DFT results

Compound, Symmetry, Case, Method, Cell volume per atom [Å^3/atom], measured
Al₇N₄Sb₃, R3m, -, SevenNet-0 (machine-learned potential), 17, -
ScSb₃Se₄Te₂, Pm, -, r2SCAN+D3(BJ), 28, -
NiO (nickel oxide), P4₂/mmc, -, r2SCAN meta-GGA, 10, NiO (Fm-3m): volume = 9.08 Å³/atom (diffraction)
AuSiP2, P-4m2, -, DFT-LDA, 19, -
BaLa2Se4, Fd-3m, -, r2SCAN meta-GGA, 38, -
IrCu₂, C2/m, -, DFT-LDA, 12, -
Ag₂O₃ (silver(III) oxide), Fdd2, -1.5% uniaxial strain parallel to [001], DFT (PBEsol), 12, unstrained Ag2O3 (Fdd2): volume = 12.36 Å³/atom (diffraction)
Li₂ScGaTe₄, I4̄, -, r2SCAN+D3(BJ)-ATM, 31, -
Mg₅CdZn₄Sn₂, I4/mmm, -, r2SCAN+rVV10, 19, -
Ge₂N₂O, Cmc2₁, -1% uniaxial strain parallel to [010], BLYP, 15, unstrained Ge2N2O (Cmc21): volume = 13.68 Å³/atom (diffraction)
MgBePb₂P₄, I4̄, -, DFT (PBEsol), 23, -
Ta2CuAgAl2, C2/m, -, HSE06 hybrid DFT, 15, -